* ordered Sr<sub>0.25</sub>Ca<sub>0.75</sub>Po (space group Pm-3m): r2SCAN meta-GGA calculated bandgap energy 1.86 eV
* paramontroseite VO2 (space group Pnma), -2.4% biaxial strain in the (010) plane, other dimensions held: r2SCAN meta-GGA calculated bandgap energy 0.00 eV [experiment: unstrained VO2 (monoclinic M): band gap 0.7 eV (approximate, insulating low-temperature phase)]
* AsTe<sub>2</sub> (space group C2/m), uniaxial [100] strain of -3%: HSE06+D3(BJ) (remark: doubtful: the k-points may have missed a band edge, or a crossing of bands) calculated bandgap energy 0.40 eV
* ordered Hg<sub>0.4</sub>Zn<sub>0.6</sub>S<sub>0.8</sub>Te<sub>0.2</sub> (space group R3m): HSE06 hybrid DFT calculated bandgap energy 0.00 eV
* CsPbBr3 (space group R-3c): HSE06 hybrid DFT calculated bandgap energy 2.66 eV
* alpha-cristobalite germanium(IV) oxide: HSE06@PBE calculated bandgap energy 5.30 eV [experiment: GeO2 (rutile, P42/mnm): band gap 4.6 eV (single crystal, spectroscopic ellipsometry)]
* MgTi<sub>3</sub>Pt<sub>4</sub> (space group R-3m), lattice fixed to that of MgTi<sub>3</sub>Co<sub>4</sub>: PBEsol+DMFT calculated bandgap energy 0.00 eV
* Ti<sub>5</sub>Co<sub>2</sub> (space group C2/c), under an applied pressure of 5 GPa: HSE06 hybrid DFT calculated bandgap energy 0.00 eV
* Ta<sub>7</sub>Pd<sub>6</sub> (space group R-3m): HSE12s calculated bandgap energy 0.00 eV
* B8 aluminium arsenide, uniaxial [0001] strain of +1%: HSE06 hybrid DFT calculated bandgap energy 0.00 eV [experiment: unstrained AlAs (cubic, F-43m): band gap 2.16 eV (indirect)]
* Mg<sub>2</sub>CoCuO<sub>6</sub> (space group R3): HSE06 hybrid DFT calculated bandgap energy 0.00 eV
* C2H4N2S2 (space group P21/c): r2SCAN+D3(BJ) calculated bandgap energy 2.44 eV
* Co<sub>2</sub>VSi<sub>2</sub> (space group I4/mmm), lattice fixed to that of Co<sub>2</sub>ZrSi<sub>2</sub>: LAK calculated bandgap energy 0.00 eV
* Sn<sub>2</sub>GeS<sub>6</sub> (space group R-3), lattice fixed to that of Sn<sub>2</sub>GeSe<sub>6</sub>: HSE06 hybrid DFT calculated bandgap energy 2.00 eV
* BaPbHf<sub>2</sub>O<sub>6</sub> (space group Pmm2), [001]–[010] shear strain: +4.5%: HSE06@PBE calculated bandgap energy 4.96 eV
* C14H6Mn2O6 (space group P-1), at 3 GPa: HSE06+D3 calculated bandgap energy 3.94 eV
* Cd4SnO5 (space group R3m), at 8 GPa: HSE06 hybrid DFT calculated bandgap energy 0.00 eV
* Ti<sub>3</sub>MoCo<sub>2</sub>Si<sub>2</sub>Ge (space group Amm2): HSE12 calculated bandgap energy 0.00 eV
* NiCo<sub>2</sub>CuAl<sub>4</sub> (space group R-3m): BLYP calculated bandgap energy 0.00 eV
* Pt<sub>2</sub>Ni<sub>3</sub>CoAl<sub>6</sub> (space group Amm2): r2SCAN meta-GGA calculated bandgap energy 0.00 eV
* Ba2Sr4N3H3 (space group C2/m): HSE03 calculated bandgap energy 2.42 eV
* Xe (space group Im-3m), at 1.5 GPa: PBEsol+D3(BJ) calculated bandgap energy 6.16 eV [experiment: Xe (Fm-3m) at ambient pressure: optical gap 8.37 eV (n=1 exciton in vacuum-ultraviolet absorption)]
* Ba<sub>3</sub>BiAs<sub>4</sub> (space group Immm), +2.25% strain along [001], no Poisson relaxation: HSE06 hybrid DFT calculated bandgap energy 0.00 eV
* InNiF<sub>6</sub> (space group R-3), FM ordering: r2SCAN meta-GGA calculated bandgap energy 0.00 eV